1. platinum(II) sulfate (space group I222): HSE theoretical least direct gap 3.76 eV, theoretical band gap with spin-orbit coupling 3.43 eV, theoretical least direct gap with spin-orbit coupling 3.56 eV
2. PtIrO4 (space group Cmmm): HSE theoretical least direct gap 0.08 eV
3. La2BiAsO6 (space group Cmc21): HSE theoretical least direct gap 3.70 eV, theoretical band gap with spin-orbit coupling 3.30 eV, theoretical least direct gap with spin-orbit coupling 3.51 eV
4. scheelite ErCrO4: HSE (remark: 4f levels left out) theoretical least direct gap 2.63 eV
5. NpPuS3 (space group Pnma): HSE theoretical least direct gap 0.20 eV
6. Rb2PoSe4 (space group C2/m): r2SCAN+rVV10 theoretical least direct gap 1.36 eV, theoretical band gap with spin-orbit coupling 1.05 eV
7. pyrite-type SnN2: HSE theoretical least direct gap 2.61 eV, theoretical band gap with spin-orbit coupling 2.35 eV, theoretical least direct gap with spin-orbit coupling 2.61 eV
8. cesium hexafluororhenate(IV) (space group P-3m1): HSE theoretical least direct gap 4.18 eV
9. Cs3Pu(PO4)2 (space group C2/m): HSE theoretical least direct gap 3.79 eV
10. ZnGeF4 (space group P-1): HSE theoretical least direct gap 5.28 eV, theoretical band gap with spin-orbit coupling 5.27 eV
11. Te6O11Br2 (space group Cmcm): HSE theoretical least direct gap 3.68 eV, theoretical band gap with spin-orbit coupling 3.55 eV, theoretical least direct gap with spin-orbit coupling 3.55 eV
12. NdZnPO (space group R-3m): HSE (remark: 4f levels left out) theoretical least direct gap 2.06 eV
13. beta-aluminum hydride: HSE theoretical least direct gap 4.56 eV, theoretical band gap with spin-orbit coupling 4.32 eV [lab value: AlH3 (R-3c): optical gap = 3.72 eV (powder, UV-vis diffuse reflectance absorption edge)]
14. Gd3GaO6 (space group Cmc21): HSE theoretical least direct gap 5.44 eV
15. MnTi2(PO4)3 (space group R-3c): HSE theoretical least direct gap 0.41 eV
16. C8H8BrClO (space group P21/c): HSE theoretical least direct gap 4.40 eV, theoretical band gap with spin-orbit coupling 4.40 eV
17. orthorhombic SiSe2 (space group Ibam): HSE theoretical least direct gap 2.85 eV, theoretical band gap with spin-orbit coupling 2.64 eV [lab value: SiSe2 (phase not stated): band gap = 2.4 eV]
18. Na2HgZnF8 (space group P-1): HSE theoretical least direct gap 1.55 eV, theoretical band gap with spin-orbit coupling 1.48 eV
19. Rb3SrNp2O9 (space group P-3m1): HSE theoretical least direct gap 2.42 eV
20. LiBaLaS3 (space group Pnma): HSE theoretical least direct gap 2.73 eV, theoretical band gap with spin-orbit coupling 2.70 eV
21. Y4TeSe5 (space group C2/m): HSE theoretical least direct gap 0.83 eV, theoretical band gap with spin-orbit coupling 0.72 eV, theoretical least direct gap with spin-orbit coupling 0.72 eV
22. Cs3RbZn2Cl8 (space group P-3m1): HSE theoretical least direct gap 6.07 eV, theoretical band gap with spin-orbit coupling 6.03 eV
23. Rb2CaEuSb2 (space group P-4m2): r2SCAN+rVV10 theoretical least direct gap 0.51 eV, theoretical band gap with spin-orbit coupling 0.21 eV
24. cesium hexafluoroosmate(IV) (space group I4/mmm): HSE theoretical least direct gap 2.35 eV
25. Cs2PdSb2 (space group Cmcm): HSE theoretical least direct gap 1.47 eV, theoretical band gap with spin-orbit coupling 1.25 eV, theoretical least direct gap with spin-orbit coupling 1.42 eV
26. FrTi2Br7 (space group P21/m): HSE theoretical least direct gap 2.74 eV, theoretical band gap with spin-orbit coupling 2.70 eV
27. neptunium triiodide (space group Cmcm): HSE theoretical least direct gap 2.71 eV
28. C10H7Br2NO2 (space group P-1): HSE theoretical least direct gap 4.08 eV, theoretical band gap with spin-orbit coupling 4.08 eV
29. Sr2LaNp3N8 (space group Cm): HSE theoretical least direct gap 1.77 eV
30. TlPdScCl6 (space group P312): HSE theoretical least direct gap 2.48 eV
31. Na2HTeSO5F3 (space group P21/c): HSE theoretical least direct gap 5.57 eV, theoretical band gap with spin-orbit coupling 5.49 eV, theoretical least direct gap with spin-orbit coupling 5.49 eV
32. NaTlMnBr4 (space group P21/m): HSE theoretical least direct gap 4.56 eV, theoretical band gap with spin-orbit coupling 4.15 eV